Simulation summary

r²SCAN predicts that W3Sn2 [Pmma] has a volume of 23.0 Å³ per atom. r²SCAN predicts that C15 LaRu2 [Fd-3m] has a volume of 18.9 Å³ per atom. Measurements on LaRu2 (Fd-3m) find a volume of 19.10 Å³/atom (diffraction).